Crystal	Symmetry	System	observed	Theory	Result
emplectite BiCuS2	-	[100] axis strained uniaxially by +1.5%	unstrained BiCuS2 (Pnma): volume 21.81 Å³/atom (diffraction)	PET-OMAD-S (machine-learned potential)	volume per atom 21.3 Å³/atom
Sn2MnBa	I4/mmm	-	-	DFT (PBEsol)	N(E) within ~0.2 eV of E_F 0.844 states/eV per atom; largest atomic spin magnetic moment 3.334 μ_B
GaBSb2	P-4m2	-	-	r2SCAN0	calculated VBM–CBM gap 1.04 eV
GaPb2SbO6	P4/mmm	(100)-plane biaxial strain: +2%	-	DFT (PBE)	volume per atom 13.4 Å³/atom